cubic AuLi3 [Fm-3m], neutral Li vacancy (next to 8 Li), 32 atoms per supercell by DFT-LDA → density of states within about 0.4 eV of the Fermi level 0.325 states/eV per atom
trigonal InHgPt [P3m1], In-site Si (site 3 of 3), 1 of 12 replaced by r²SCAN → density of states within about 0.4 eV of the Fermi level 0.342 states/eV per atom
trigonal Sn2ReMoS8 [P3m1], neutral S on the Sn site (site 2 of 2), 36 atoms per supercell by DFT-LDA → density of states within about 0.4 eV of the Fermi level 0.289 states/eV per atom
trigonal WTaS2Se2 [P3m1], S-site P (next to 3 W), 12.5% P-doped by r2SCAN+D3(BJ) (remark: doubtful: the cells may differ in a second way, such as a distortion that only some of them made, so their differences needn't come from the stated change) → density of states within about 0.4 eV of the Fermi level 0.411 states/eV per atom
TaWAs2 [Pmm2], Nb substituting for Ta, 12.5% Nb by GGA-PBEsol → density of states within about 0.4 eV of the Fermi level 0.404 states/eV per atom
cubic NiNbSi [F-43m], Nb-site Hf, 1 of 8 replaced by GGA-PBEsol (remark: doubtful) → density of states within about 0.4 eV of the Fermi level 0.750 states/eV per atom
orthorhombic Ni5Pt4Fe3 [Pmmm], Pt-site Zn (site 1 of 2), 25% Zn-doped by DFT-LDA → density of states within about 0.4 eV of the Fermi level 0.980 states/eV per atom, spin polarisation near the Fermi level -54.66 %, net spin moment of the cell 12.67 μB, largest spin moment on one atom 3.031 μB
hexagonal AlHf4N3 [P63/mmc] by GGA-PBE → density of states within about 0.4 eV of the Fermi level 0.241 states/eV per atom
trigonal Al2GaCo2 [P3m1], Al-site Zn (6-fold site), 1 of 12 replaced by GGA-PBEsol → density of states within about 0.4 eV of the Fermi level 0.741 states/eV per atom
triclinic Sn4Ge5Si5 [P1], neutral interstitial Li atom, 28 atoms per supercell by GGA-PBE (remark: doubtful) → density of states within about 0.4 eV of the Fermi level 0.160 states/eV per atom
trigonal Sn4Cu2AuCo [P3m1], Sn-site In (next to 3 Co and 3 Cu), 6.25% In-doped by GGA-PBE → density of states within about 0.4 eV of the Fermi level 0.509 states/eV per atom
eta-Zn2Mg [P63/mmc] by GGA-PBE → density of states within about 0.4 eV of the Fermi level 0.232 states/eV per atom
C15b Ni4MgCa by GGA-PBEsol → density of states within about 0.4 eV of the Fermi level 0.908 states/eV per atom
hexagonal W2MoTi3Se12 [P-62m] by LDA+SOC (remark: doubtful: the average over energy may be far from the value at the Fermi level itself, and can even change the other way) → density of states within about 0.4 eV of the Fermi level 0.341 states/eV per atom
hexagonal MoHfN2 [P-6m2] by SCAN → density of states within about 0.4 eV of the Fermi level 0.258 states/eV per atom
rhombohedral NbTiC2 [R-3m], C-site P, 1 of 14 replaced by r²SCAN → density of states within about 0.4 eV of the Fermi level 0.322 states/eV per atom
orthorhombic ordered Si1.5Ge0.5C [Imm2] by GGA-PBEsol → density of states within about 0.4 eV of the Fermi level 0.132 states/eV per atom
Ni3Sn-type Ni3Zr, neutral Ni vacancy, 24 atoms per supercell by GGA-PBEsol → density of states within about 0.4 eV of the Fermi level 0.396 states/eV per atom
Ni (nickel) by GGA-PBEsol → density of states within about 0.4 eV of the Fermi level 1.523 states/eV per atom, spin polarisation near the Fermi level -65.80 %, largest spin moment on one atom 0.635 μB, Drude plasma energy (mean over directions) 7.220 eV, resistivity times mean free path, ρλ (mean over directions) 3.911 10⁻¹⁶ Ω m² [experiment: ordered moment = 0.62 μB (for Ni, neutron scattering), plasma energy = 4.9 eV; Ni (Fm-3m): product of resistivity and mean free path = 18.3 10⁻¹⁶ Ω m² (film, 295 K, by Fuchs' model, Fuchs-Sondheimer fit of resistivity against thickness)]
monoclinic InGa3PBi2Sb [Cm] by GGA-PBE → density of states within about 0.4 eV of the Fermi level 0.129 states/eV per atom, energy of mixing from InGa3PSb3 and InGa3PBi3 in the R3m structure 4.565 meV/atom
NbW2SnS8 [P-6m2], neutral S vacancy (site 4 of 4), 36-atom cell by GFN1-xTB (tight binding) (remark: doubtful: it relaxed to a cell whose proportions differ from the given one's by over 8%) → density of states within about 0.4 eV of the Fermi level 0.311 states/eV per atom
ZrTe2 (zirconium ditelluride), nanosheet by GGA-PBE → density of states within about 0.4 eV of the Fermi level 0.307 states/eV per atom
orthorhombic Ir2RuWO8 [Cmmm] by revTPSS → density of states within about 0.4 eV of the Fermi level 0.386 states/eV per atom
hexagonal NbCrS4 [P-6m2] by rVV10 (remark: doubtful: a missing or small moment may come from starting with too little spin, or none) → density of states within about 0.4 eV of the Fermi level 0.496 states/eV per atom